crystal  symmetry  system  theory  remark  result  measured
orthorhombic La4PtNi3  Pmm2  -  PET-OMat-S (machine-learned potential)  -  bulk modulus B 60 GPa  -
monoclinic ordered In0.75Ga0.25Te0.25Se0.75  Pm  -  r2SCAN+rVV10  doubtful: it includes the strain energy of another functional's geometry  formation energy from the elements -0.59 eV/atom  -
NaBa2O6I  Fm-3m  (110) surface, 8.8 Å film  hybrid DFT (HSE06)  -  surface energy 0.82 J/m²  -
rhombohedral InGeBr3  R-3  -  HSEsol  -  calculated band gap 2.01 eV  -
monoclinic HfVO4  C2/m  scandium incorporated on the vanadium sublattice, on 1 of 6 sublattice sites  r2SCAN+D3(BJ)  -  total spin magnetic moment of the cell 4 Bohr magnetons; highest spin magnetic moment among all atomic sites 0.786 Bohr magnetons  -
Na2UO4  Pbam  -  hybrid DFT (HSE06)  -  cell length a 5.710 angstrom; unit-cell edge length b 9.803 angstrom; unit-cell parameter c 3.493 angstrom; calculated density 5.912 g/cm^3; average nearest-neighbor distance 2.103 angstrom; shortest interatomic distance 1.888 angstrom  a = 9.762, b = 5.729, c = 3.496 Å (295 K, on the paper's own axes); Na2UO4 (phase not stated): density 5.51 g/cm³
cubic TiFeCo4  F-43m  copper incorporated on the cobalt sublattice, on 1 of 16 sublattice sites  DFT (r2SCAN)  doubtful  DOS near EF (about ±0.4 eV) 0.960 states/eV per atom; near-EF spin polarization -54.35 %; total spin magnetic moment of the cell 32.35 Bohr magnetons; highest spin magnetic moment among all atomic sites 3.104 Bohr magnetons  -
rhombohedral KBiSSe(11-20) slab  R3m  film thickness 8.3 Å  r2SCAN+rVV10  -  CBM depth below vacuum 2.43 eV  -